Calculated properties

According to evGW0@PBEsol, monoclinic C₈H₈N₂O₂ [C2/c, monoclinic] (under an applied pressure of 3 GPa) has a theoretical band-gap energy of 4.4 eV.
At the PBEsol level, InGeBi [Cm] shows a theoretical band-gap energy of 0.0 eV.
According to rVV10, orthorhombic GaFe₄V₃ [Pmmm, orthorhombic] has a magnetocrystalline anisotropy energy density (positive for an easy axis) of -0.072 MJ/m³, an orbital magnetic moment of the most magnetic element of 0.009 μB, a Poisson's ratio (Voigt–Reuss–Hill average) of 0.322, a longitudinal sound velocity vl (polycrystalline) of 6.529 km s⁻¹, a vt (polycrystal) of 3.345 km s⁻¹ and a Debye temperature from elastic constants of 487.6 K.
According to HSE06, epsilon-iron (under uniaxial strain of +3% in the [11̄00] direction) has a theoretical band-gap energy of 0.0 eV. Experimentally, unstrained Fe (Im-3m) has a band gap of 0 eV (a metal, no gap).
At the PBEsol level, tetragonal CuSrSCl [P4/nmm, tetragonal] shows a harmonic average of the effective mass of holes over crystal directions of 1.174 m₀.
According to HSE06, rhombohedral WTl₃O₃F₃ [R3, rhombohedral] (under an applied pressure of 8 GPa) has a volume strain εV of -16.66 %.
At the r2SCAN level, rhombohedral Ga₂InBSb₄ [R3m, rhombohedral] shows an incompressibility of 56 GPa.
According to PBEsol, tetragonal thallium gallium telluride [I4/mcm, tetragonal] has a crystal density of 7.455 g/cc, a mean nearest-neighbour (NN) spacing of 2.836 Å, a length of lattice vector a of 8.349 Å, a c of 6.765 Å and an average distance from the Tl site to its 10 nearest neighbors of 3.493 Å. As measured, it has a = 8.429 Å.
At the r2SCAN level, tetragonal RuCoCaGe₂ [I4̄m2, tetragonal] (under uniaxial strain of +0.8% in the [001] direction) shows a length of lattice vector a of 4.085 Å, a c of 10.29 Å, a crystal density of 6.678 g/cc, a mean nearest-neighbour (NN) spacing of 2.540 Å, a minimum first-shell coordination distance d_min of Ca of 3.192 Å and a longest center-to-vertex distance in the Ca coordination polyhedron of 3.285 Å.
At the PBEsol level, YSc6InN8 [C2/m] (+2% biaxial strain in the (001) plane) shows a theoretical minimum direct band gap of 0.325 eV.
At the LDA level, cubic monosilane [I4̄3m, cubic] shows a volume per atom of 11 A^3/atom.
According to r2SCAN+SOC, tetragonal AlInTi₂ [P4/mmm, tetragonal] ((100) in-plane biaxial strain of +1.6%) has an electronic DOS in a window of about ±0.2 eV centered on the Fermi energy of 0.749 states/eV per atom, an average vF of 3.383 10⁵ m/s, a strain-induced change in total energy of 6.569 meV per atom and a mean in-plane stress σ∥ (positive = tensile) of 3.592 GPa.
At the PBEsol level, orthorhombic Zn₂BaO₃ [Immm, orthorhombic] shows a volume per atom of 13 A^3/atom.
According to PBEsol, orthorhombic Pb₅In₇ [Pmm2, orthorhombic] has an electronic DOS in a window of about ±0.4 eV centered on the Fermi energy of 0.462 states/eV per atom.
According to r2SCAN, orthorhombic Bi₃RhMn [Cmmm, orthorhombic] has a length of lattice vector a of 8.938 Å, a b-axis lattice constant of 14.01 Å, a c of 4.128 Å, a crystal density of 10.08 g/cc and a mean nearest-neighbour (NN) spacing of 2.768 Å. In the lab, Bi3RhMn (Cmmm) shows a = 8.84, b = 13.653, c = 4.116 Å (orthorhombic layered, 100 K, neutron powder diffraction, on the paper's own axes).
At the r2SCAN level, Mo3Pt5 [Pmm2] (+1.2% uniaxial strain along [100]) shows a volume per atom of 15 A^3/atom.
According to r2SCAN, PtCo2Ge2 [P4/mbm] has a crystal density of 11.93 g/cc, a mean nearest-neighbour (NN) spacing of 2.450 Å, a length of lattice vector a of 6.816 Å, a c of 2.745 Å and an average distance from the Pt site to its 14 nearest neighbors of 2.828 Å.
At the r2SCAN level, rhombohedral BiLuC₃N₆ [R3, rhombohedral] ((0001) in-plane biaxial strain of +1%) shows an effective mass of electrons of 1.24 m₀.
At the r2SCAN level, Sr2Al2O5 [Immm] shows an effective mass of electrons of 0.50 m₀.
According to MACE-MPA-0 (machine-learned potential), monoclinic InFeO₄ [P2₁/c, monoclinic] has a GH of 49.95 GPa, an aggregate Young's modulus Y (VRH) of 132.2 GPa, a Poisson's ratio (Voigt–Reuss–Hill average) of 0.323, a longitudinal sound velocity vl (polycrystalline) of 5.892 km s⁻¹, a vt (polycrystal) of 3.010 km s⁻¹ and a Debye temperature from elastic constants of 441.3 K.
According to PBEsol, monoclinic Li₅HF₄ [C2/m, monoclinic] has an effective mass of electrons of 1.32 m₀.
At the HSE06 level, orthorhombic PtSnO₄ [Cmmm, orthorhombic] ((100) in-plane biaxial strain of -1.5%) shows a theoretical band-gap energy of 1.6 eV.
At the HSE06 level, monoclinic iron(II) pyrophosphate [C2/m, monoclinic] (under uniaxial strain of -0.5% in the [010] direction) shows a net magnetic moment μ of 0.7 μB per atom.
According to SCAN, hexagonal Al₆AgCo [P6̄m2, hexagonal] has an electronic DOS in a window of about ±0.2 eV centered on the Fermi energy of 0.489 states/eV per atom.
At the r2SCAN level, TaVAl6 [Cmmm] (+2% biaxial strain in the (010) plane) shows a length of lattice vector a of 5.472 Å, a b-axis lattice constant of 16.00 Å, a c of 8.548 Å, a crystal density of 5.243 g/cc, a mean nearest-neighbour (NN) spacing of 2.657 Å and a minimum first-shell coordination distance d_min of V of 2.614 Å.
According to PBEsol, Ti4Mo3 [Cm] (+2% biaxial strain in the (010) plane) has an electronic DOS in a window of about ±0.2 eV centered on the Fermi energy of 1.215 states/eV per atom, a strain-induced change in total energy of 10.59 meV per atom and a mean in-plane stress σ∥ (positive = tensile) of 5.133 GPa.
At the PBEsol level, trigonal BaSiV₂O₈ [P3̄m1, trigonal] (remark: doubtful: two programs disagree under PBEsol) shows a minimum optical phonon frequency ω_min at the Γ point (imaginary modes negative) of -39.25 cm⁻¹.
At the SCAN level, fcc argon (under an applied pressure of 1.5 GPa) shows an effective mass of electrons of 0.53 m₀. In the lab, Ar (solid, Fm-3m) at ambient pressure shows an electron mass of 0.45 m_e (from Wannier series of methyl iodide impurity, impurity absorption spectra).
According to PBEsol, monoclinic BeCd₅S₃Te₃ [Cm, monoclinic] ((001) in-plane biaxial strain of -3.6%) has a theoretical minimum direct band gap of 0.626 eV.
According to PET-OMat-S (machine-learned potential), orthorhombic CoZr₂Si₂ [Immm, orthorhombic] has a volume per atom of 16 A^3/atom.
At the MACE-MPA-0 (machine-learned potential) level, BaPb5 [P6/mmm] shows an elastic stiffness constant C44 of 12.00 GPa, a Poisson's ratio (Voigt–Reuss–Hill average) of 0.326, a longitudinal sound velocity vl (polycrystalline) of 2.144 km s⁻¹, a vt (polycrystal) of 1.088 km s⁻¹ and a Debye temperature from elastic constants of 112.2 K.
According to r2SCAN, InGaNSb [P3m1] (at 6 GPa) has a length of lattice vector a of 3.275 Å, a c of 16.16 Å, a crystal density of 7.091 g/cc, a mean nearest-neighbour (NN) spacing of 2.302 Å, a minimum first-shell coordination distance d_min of Ga of 1.892 Å and a longest center-to-vertex distance in the Ga coordination polyhedron of 1.994 Å.